DFT results

| crystal | space group | case | functional | result | measured |
|---|---|---|---|---|---|
| cubic Pd3Bi2S2 | I2_13 | - | DFT-r2SCAN | bulk modulus 72 GPa | - |
| CsNa2BN2 | I4/mmm | gap: own, wavelength: 450, height: 90 | MPB, on r2SCAN | least pitch of two waveguides at 450 nm 737 nm | - |
| tetragonal Cu6ZnFe2Si3S12 | I-4 | - | DFT-r2SCAN | density 3.99 g/cm³; energy above competing phases -2 meV/atom; cohesive energy 4.09 eV/atom | - |
| hexagonal Mn3Sn | - | (21-30) face | DFT-r2SCAN | surface energy 1.21 J/m2 | - |
| tetragonal NaAu4In2 | I4/mcm | (110) face | DFT-r2SCAN | surface energy 0.63 J/m2 | - |
| orthorhombic CdSiN2 | Pna2_1 | - | HSE06, with r2SCAN's spin-orbit correction | theoretical band gap in the photodiode 2.81 eV | - |
| AgTiF6 | P-1 | - | r2SCAN+U | magnetisation 0.00 T; lead of parallel spins over the best other order -5 meV per magnetic atom | - |
| hexagonal Ti2HgN | P6_3/mmc | - | the bands' velocities (r2SCAN, with PBEsol's spin-orbit correction) | plasma energy in r2SCAN, with any correction for spin-orbit coupling 4.02 eV | - |
| tetragonal AgBe2AlTe4 | I-42m | - | derived from AMSET without the carriers' screening of phonons (r2SCAN's bands fitted to HSE06's, with spin-orbit coupling), and from the phonons' Boltzmann equation (r2SCAN+rVV10) | peak figure of merit with electrons at 900 K for the lattice scaled from 300 K 0.83 | - |
| tetragonal AgCdGaTe3 | I-42d | - | DFT-r2SCAN | density 5.79 g/cm³; energy above competing phases 10 meV/atom; cohesive energy 2.67 eV/atom | - |
| LuBiTe3 | R3m | - | r2SCAN+rVV10 | lattice thermal conductivity along a at 300 K by the Boltzmann equation in r2SCAN 2.87 W/(m K); lattice thermal conductivity along b at 300 K by the Boltzmann equation in r2SCAN 2.87 W/(m K); lattice thermal conductivity along c at 300 K by the Boltzmann equation in r2SCAN 0.90 W/(m K); free path beyond which half of the heat is carried at 300 K by the Boltzmann equation in r2SCAN 44.0 nm; mean lattice thermal conductivity with one isotope of each element at 300 K by the Boltzmann equation in r2SCAN 2.22 W/(m K); share of the heat-carrying phonons' scattering that is by four-phonon collisions at 300 K by the Boltzmann equation in r2SCAN 7.0 % | - |
| Sc5Rh4Si6 | Immm | - | r2SCAN+rVV10 | width of the hyperbolic range of photon energy 0.00 eV; chroma C* 3; lightness L* 73; redness a* -2; yellowness b* -3; least plasma energy over polarisations 1.57 eV | - |
| tetragonal Mn2Pd6Cu | P4_2/mnm | - | r2SCAN+rVV10 | shear modulus 59 GPa; Young's modulus 159 GPa | - |
| In2V2O7 | C2/m | - | derived from displacements and Berry phases for the dielectric response (r2SCAN+U) | lowest polar vibration 129 cm⁻¹ | - |
| orthorhombic RuSb | Pnma | - | r2SCAN+rVV10 | volume 18.3 Å³/atom | volume = 18.15 Å³/atom (diffraction) |
| HgCd3O4 | Pmn21 | - | DFT-r2SCAN | magnetic moment 0.00 μB/atom | - |
| monoclinic Ga4SnO8 | C2/m | - | DFT-HSE06 | theoretical least direct gap 4.10 eV; density 5.81 g/cm³; energy above competing phases 2 meV/atom | - |
| monoclinic Cu2SiS3 | - | - | DFT-r2SCAN | formation energy -0.56 eV/atom | - |
| monoclinic Th2Cu7Al3 | P2/m | (10-2) face | DFT-r2SCAN | surface energy 1.66 J/m2 | - |
| tetragonal Fe3GaSi2 | P4/mmm | (110) face, spin-unpolarized | DFT-r2SCAN | surface energy 2.15 J/m2 | - |
| orthorhombic GeBrF3 | Cmc2_1 | - | HSE06+D3 | formation energy -2.00 eV/atom | - |
| rhombohedral La2SnTe | R-3m | (10-17) face | DFT-r2SCAN | surface energy 0.68 J/m2 | - |
| monoclinic SrSn3S4 | Pm | - | HSE06, on the structure from r2SCAN | electronic permittivity in HSE06 9.98 | - |
| Cd4OSe3 | P-43m | - | DFT-r2SCAN | bulk modulus 61 GPa | - |